Computed values

formula  space group  observed  method  cell volume per atom [Å³/atom]
NiPt  R-3m  -  revPBE  13.8
Cs$_3$SF  Pm$\bar{3}$m, No. 221  -  SevenNet-0+D3(BJ) (machine-learned potential)  35.1
HfWN2  P-6  -  DFT (PBEsol)  11.4
ZnHgSeSO$_8$  Pm, No. 6  -  PW91  12.9
In$_5$AlP$_3$As$_3$  Cm, No. 8  -  PET-OMat-S (machine-learned potential)  26.9
Li  Fm-3m  volume 21.35 Å³/atom (diffraction)  revPBE  20.7
SnGe2Si9  Cm  -  r2SCAN meta-GGA  21.6
alpha-Ga$_2$O$_3$  -  Ga2O3 (C2/m): volume 10.44 Å³/atom (273 K, diffraction)  MACE-MPA-0 (machine-learned potential)  10.0
Al6SiGe  P-6m2  -  DFT-LDA  15.9
Cd2TeSe  P-4m2  -  r2SCAN meta-GGA  31.9
Al$_2$InSb$_3$  P3m1, No. 156  -  DFT (PBE)  32.2
monoclinic BaBiO3  C2/m  volume 16.51 Å³/atom (diffraction)  r2SCAN meta-GGA  16.6
PdPtCo$_2$  Pmmm, No. 47  -  DFT (PBE)  13.4
Pb3Sn  C2/m  -  DFT (PBEsol)  29.2
Zn$_3$MgSSeTe$_2$  Pm, No. 6  -  DFT (PBEsol)  25.2
Cu$_2$SiO$_4$  I4$_1$/amd, No. 141  -  SevenNet-0 (machine-learned potential)  11.1